{"formula": "C14 Laves phase Mg₂Dy", "sg": "P6₃/mmc", "xc": "DFT (r2SCAN)", "mean atomic volume [Å^3/atom]": 25.7, "experiment": "volume 25.53 Å³/atom (diffraction)"}
{"formula": "IrGeAs(011) slab", "sg": "Pmn2₁", "xc": "DFT (r2SCAN)", "surface energy [J/m²]": 1.55}
{"formula": "Sn₂HgMgP₄", "sg": "I4̄", "xc": "DD-RSH-CAM with spin-orbit coupling", "offset of the lowest direct gap above the band gap calculated with DD-RSH-CAM [eV]": 0.00}
{"formula": "AuPt₈", "sg": "Immm", "xc": "r²SCAN+rVV10", "formation energy per atom [eV per atom]": 0.03}
{"formula": "SnP₂Se₃S₃", "sg": "R3", "xc": "r²SCAN+rVV10", "net magnetic moment μ [μB per atom]": 0.00}
{"formula": "Ti₅Fe₇O₁₈", "sg": "P1", "xc": "hybrid DFT (HSE06)", "remark": "with a line 100% as strong at 489 cm⁻¹", "position of the strongest IR peak (HSE06) [1/cm]": 279}
{"formula": "GaYN₂", "sg": "Pna2₁", "xc": "r²SCAN with independent particles and HSE06's gap, at long wavelengths", "independent-particle birefringence Δn in the long-wavelength limit": 0.074, "long-wavelength refractive index (IPA)": 2.35}
{"formula": "GaBa", "sg": "R3̄m", "xc": "r²SCAN+rVV10", "mean atomic volume [Å^3/atom]": 38.6}
{"formula": "ordered CdTe₀.₈Se₀.₂", "sg": "I4̄", "xc": "r²SCAN+rVV10", "D_calc [g/cm^3]": 5.75, "signed distance to the hull of all other phases (positive above) [meV per atom]": 5, "crystal binding energy relative to isolated atoms [eV per atom]": 2.49}
{"formula": "RuLuCa₂O₆", "sg": "P2₁/c", "xc": "hybrid DFT (HSE06)", "calculated direct band gap [eV]": 2.62}
{"formula": "Ga₂Mg₂CaN₄", "sg": "Cm", "xc": "hybrid DFT (HSE06)", "net magnetic moment μ [μB per atom]": 0.00}
{"formula": "CaSiTeO6", "sg": "P312", "case": "temperature: 300, grain: 20, mass of: Ca, mass: 137.3", "xc": "Boltzmann equation in r²SCAN, with Ca's mass set to 137.3", "relative coherence contribution to the lattice thermal conductivity at 300 K (BTE, r2SCAN, one element's mass changed) [%]": 1.35, "Γ_4ph/Γ_total of heat-carrying phonons at 300 K (r2SCAN, BTE, mass of one element changed) [%]": 5.5, "mean free path Λ_50 at which the normalized cumulative κ_lat reaches 0.5 (r²SCAN BTE, one element's mass modified, T = 300 K) [nm]": 35.4, "r2SCAN phonon thermal conductivity in the a direction at 300 K from Boltzmann transport theory with one element's mass artificially altered [W/(m K)]": 12.45, "r2SCAN lattice thermal conductivity κ_lat in the b direction at 300 K from the Boltzmann transport equation with one element's mass altered [W/(m K)]": 12.45, "κ_ph ∥ c (300 K, phonon BTE, DFT-r2SCAN, modified mass for one element) [W/(m K)]": 6.21}